First-principles data

Q: What does MS0 give for MgZr$_{2}$Rh (space group P4mm, no. 99) (external pressure of 1.5 GPa)?
A: The volume is 19.3 Å^3/atom.

Task: estimate the PET-OMat-S (machine-learned potential) result for BaSrCa2Au4Ag4 (space group C2/m).
Answer: volume 25.8 Å^3/atom

Q: What does GGA-PBEsol give for VAl$_{2}$W$_{3}$ (space group P4/mmm, no. 123)?
A: The volume is 14.7 Å^3/atom.

Task: estimate the GGA-PBEsol result for SrCaAuAl (space group Amm2, no. 38).
Answer: volume 28.2 Å^3/atom

Task: estimate the LC-ωPBE result for Ca2TlIO6 (space group R3).
Answer: volume 15.5 Å^3/atom

Task: estimate the r2SCAN meta-GGA result for Cu$_{3}$Al$_{5}$ (space group P2/m, no. 10).
Answer: volume 14.0 Å^3/atom

Task: estimate the TM result for K2Mg2Si2O7 (space group P-31m).
Answer: volume 11.3 Å^3/atom

Q: What does r2SCAN meta-GGA give for TaRuAs (space group F-43m)?
A: The volume is 17.5 Å^3/atom.

Task: estimate the PBEsol+D3(BJ) result for Rb$_{4}$CdP$_{2}$ (space group R$\bar{3}$m, no. 166).
Answer: volume 36.8 Å^3/atom

Q: What does GGA-PBEsol give for Ag$_{2}$AlBS$_{4}$ (space group I$\bar{4}$, no. 82) ((001) biaxial strain, ε = -1.5%)?
A: The volume is 18.0 Å^3/atom.

Task: estimate the GGA-PBEsol result for Rb$_{2}$K$_{2}$AuICl$_{2}$ (space group P2/m, no. 10).
Answer: volume 37.5 Å^3/atom

Task: estimate the PET-OMAD-S+D3(BJ) (machine-learned potential) result for MgHgO2 (space group R-3m).
Answer: volume 12.9 Å^3/atom

Q: What does r2SCAN meta-GGA give for YZr$_{3}$Co$_{6}$Al$_{2}$ (space group R3m, no. 160)?
A: The volume is 14.5 Å^3/atom.

Task: estimate the HSE06+D3 result for LuScS$_{2}$Br$_{2}$ (space group Pmm2, no. 25).
Answer: volume 27.8 Å^3/atom

Task: estimate the DFT-LDA result for NaLiAgSb (space group F-43m).
Answer: volume 18.7 Å^3/atom

Task: estimate the WC result for ZrOsIrAl (space group F$\bar{4}$3m, no. 216).
Answer: volume 15.5 Å^3/atom

Q: What does r²SCAN+rVV10 give for RuCoAl (space group Cmcm) (+0.8% biaxial strain in the (001) plane)?
A: The volume is 12.9 Å^3/atom.

Q: What does SOGGA11 give for PtNiCuAl$_{3}$ (space group P3m1, no. 156)?
A: The volume is 13.7 Å^3/atom.

Q: What does GGA-PBEsol give for La$_{2}$CoRhSi$_{6}$ (space group Amm2, no. 38)?
A: The volume is 17.0 Å^3/atom.

Q: What does DFT-LDA give for Ag$_{2}$PbSnCl$_{6}$ (space group R3, no. 146)?
A: The volume is 25.0 Å^3/atom.

Q: What does r2SCAN meta-GGA give for Hg$_{7}$Cu (space group Fmmm, no. 69)?
A: The volume is 23.0 Å^3/atom.

Task: estimate the r2SCAN meta-GGA result for Co$_{4}$GaAlSn$_{2}$ (space group Pmmm, no. 47).
Answer: volume 13.4 Å^3/atom

Task: estimate the r²SCAN+D3(BJ) result for AgInGeSe$_{4}$ (space group I$\bar{4}$, no. 82) (+1.5% uniaxial strain parallel to [001]).
Answer: volume 26.1 Å^3/atom

Q: What does r2SCAN meta-GGA give for CaScCuTe$_{3}$ (space group P2$_{1}$/m, no. 11)?
A: The volume is 27.5 Å^3/atom.

Task: estimate the r2SCAN meta-GGA result for TaNi$_{5}$ (space group F$\bar{4}$3m, no. 216) (-2.4% uniaxial strain parallel to [111]).
Answer: volume 11.4 Å^3/atom

Task: estimate the HISS+SOC result for In3BN2P2 (space group P-4m2) (-0.75% biaxial strain in the (001) plane).
Answer: volume 16.2 Å^3/atom

Task: estimate the SevenNet-l3i5 (machine-learned potential) result for Cu$_{3}$Si$_{2}$ (space group R$\bar{3}$m, no. 166).
Answer: volume 12.4 Å^3/atom

Q: What does HSE06 hybrid DFT give for Na$_{2}$YBiO$_{4}$ (space group P2/m, no. 10)?
A: The volume is 14.4 Å^3/atom.

Task: estimate the rVV10 result for TiMoS4 (space group Pm).
Answer: volume 18.8 Å^3/atom

Measurements on BaGa2B2O7 (Cmcm) find a volume of 12.36 Å³/atom (diffraction).
Task: estimate the r2SCAN meta-GGA result for BaGa$_{2}$B$_{2}$O$_{7}$ (space group R32, no. 155).
Answer: volume 15.6 Å^3/atom

Q: What does PET-MAD-S 1.6 (machine-learned potential) give for WZnAl$_{2}$ (space group I$\bar{4}$m2, no. 119) (external pressure of 15 GPa)?
A: The volume is 13.4 Å^3/atom.

Q: What does DFT-LDA give for Sb3AlN3P (space group P3m1) (remark: doubtful: it relaxed to a cell whose proportions differ from the given one's by over 8%)?
A: The volume is 17.7 Å^3/atom.